Calculated properties

vdW-DF3-opt2 run on W3Se2S4 [Cm, No. 8] finished: volume = 18.7 Å³/atom
r2SCAN run on NaMg2Al2PTe4 [P2_1, No. 4] finished: formation energy = -0.84 eV/atom
r2SCAN run on Ni4Ge3Si(001) surface [P2_1/m, No. 11], non-spin-polarized finished: surface energy = 1.53 J/m2
r2SCAN+U run on inverse trirutile V2WO6 finished: volume = 10.7 Å³/atom; vs experimental value: volume = 10.54 Å³/atom (diffraction)
HSE06 run on InAlO3 [C2/m, No. 12] finished: complexity factor of the electrons in HSE06 = 1, electron mass in HSE06, in the lightest direction = 0.31 mₑ, electron mass in HSE06, in the heaviest direction = 0.35 mₑ, assured complexity factor of the electrons in HSE06 = 1, assured density-of-states mass of the electrons in HSE06 = 0.32 mₑ, least vertical distance from the electrons' band to the next, near its edge, in HSE06, up to 5 eV = 3.33 eV
PBEsol run on tantalum hemicarbide [P-3m1, No. 164] finished: formation energy = -0.58 eV/atom; vs experimental value: Ta2C (cph metal sublattice): formation enthalpy = -210 kJ/mol, or -0.72 eV/atom (298 K)
r2SCAN run on AgRe2N4 [I-42m, No. 121] finished: net magnetic moment = 0.00 μB/atom
r2SCAN+rVV10 run on KYZnTe3 [Cmcm, No. 63] finished: net magnetic moment = 0.00 μB/atom